r2SCAN gives Sr3Fe2O5I2 in I4/mmm a magnetic moment of 0.00 μB/atom.
r2SCAN gives Al2AuGd in Cmcm, #63 a magnetic moment of 0.00 μB/atom.
HSE06 predicts that GaAl(BO3)2 in P2/c has a theoretical band gap of 7.05 eV.
HSE06 predicts that CdCsI3 in C2/m, #12 has a theoretical band gap of 4.05 eV.
r2SCAN predicts that F6SrTh in Cmmm, #65 has a formation energy of -4.41 eV/atom.
PBE predicts that AlBO5Zr in C2/c, #15 has a formation energy of -2.88 eV/atom.
DD-r2SCANH with spin-orbit coupling gives rock-salt CsF in Fm-3m, #225 an excess of the least direct gap over the band gap by DD-r2SCANH of 0.14 eV.
HSE06 predicts that AgCsS4Sc2 in R-3m, #166 has a theoretical least direct gap of 2.87 eV.
r2SCAN predicts that Li2Mg6Tm in P-31m, #162 has a density of 2.64 g/cm³ and a states at Fermi level of 0.46 per eV per atom.
r2SCAN predicts that Gd8Mg4Ni7 in Amm2, #38 has a largest atomic moment of 7.15 μB, a magnetisation of 0.00 T, a size of the spin polarisation at Fermi level of 0.0 % and a lead of parallel spins over the best other order of -12 meV per magnetic atom.
PBE gives Nb2STa6Zr in P4/nmm, #129 (nonmagnetic calculation) a formation energy of -0.28 eV/atom.
As measured, I (Cmce) has a volume of 41.15 Å³/atom (100 K, diffraction). r2SCAN+D3 predicts that I in P-1, #2 has a volume of 43.7 Å³/atom.
r2SCAN+U predicts that CrO3W in R-3, #148 has a volume of 10.2 Å³/atom.
r2SCAN+rVV10 gives Cs2F6MgPd in I4/mmm, #139 a magnetic moment of 0.00 μB/atom.
HSE06 predicts that AcO6Ra2Ta in Fm-3m, #225 has a theoretical least direct gap of 5.12 eV, a density of 9.11 g/cm³ and an energy above competing phases of 14 meV/atom.
r2SCAN+rVV10 predicts that TlCuPt2O4 in C2/m has an energy above competing phases of 33 meV/atom.
r2SCAN predicts that Li3Tl in Fm-3m, #225 has a density of 5.11 g/cm³, an energy above competing phases of -8 meV/atom, a cohesive energy of 1.96 eV/atom and a states at Fermi level of 0.36 per eV per atom.
HSE06 gives BaAl2S4 in I-4 a formation energy of -1.61 eV/atom.
r2SCAN predicts that CuMnO3 in Cmmm, #65 has a theoretical band gap of 0.00 eV.
r2SCAN+rVV10 predicts that Pb3Eu2Te5 in I4/mmm has a density of 7.53 g/cm³, an energy above competing phases of 9 meV/atom, a cohesive energy of 3.74 eV/atom and a states at Fermi level of 0.05 per eV per atom.
r2SCAN predicts that CsAsS2 in Cc has a formation energy of -0.79 eV/atom.
r2SCAN gives Be2MnNi in Fm-3m, #225 a volume of 9.6 Å³/atom.
When CsI (Pm-3m) is measured, the cohesive energy is 126.5 kcal/mol. AFQMC on cohesion (with the RPA's size correction) gives CsCl-type CsI in Pm-3m, #221 a cohesive energy by AFQMC of 2.89 eV per atom and a share of the cohesive energy that comes from correlation of 31 %.
PBE gives F4GdRb in P-6, #174 a formation energy of -3.58 eV/atom.
r2SCAN+U gives NaV2O4 in Pnma a formation energy of -2.44 eV/atom.
r2SCAN gives CaCd3O4 in Cmmm, #65 a density of 6.95 g/cm³, an energy above competing phases of 2 meV/atom and a cohesive energy of 3.84 eV/atom.
r2SCAN predicts that CoHfP in Pnma, #62 has a volume of 13.4 Å³/atom.
r2SCAN predicts that GdGePb8 in Cmcm, #63 has a magnetic moment of 0.00 μB/atom.
r2SCAN predicts that CoFe11Pt4 in P-4m2, #115 has a largest atomic moment of 3.16 μB, a magnetisation of 2.04 T, a size of the spin polarisation at Fermi level of 39 % and a lead of parallel spins over the best other order of 132 meV per magnetic atom.
r2SCAN+D4 gives NbSeTe in C2/m, #12 a formation energy of -0.77 eV/atom.
r2SCAN+rVV10 predicts that Ag3CsPr2Te5 in Cmcm, #63 has a bulk modulus of 36 GPa.
As measured, Cu2O7V2 (phase not stated) has a bulk modulus of 64 GPa. r2SCAN gives blossite (Cu2O7V2) a bulk modulus of 81 GPa.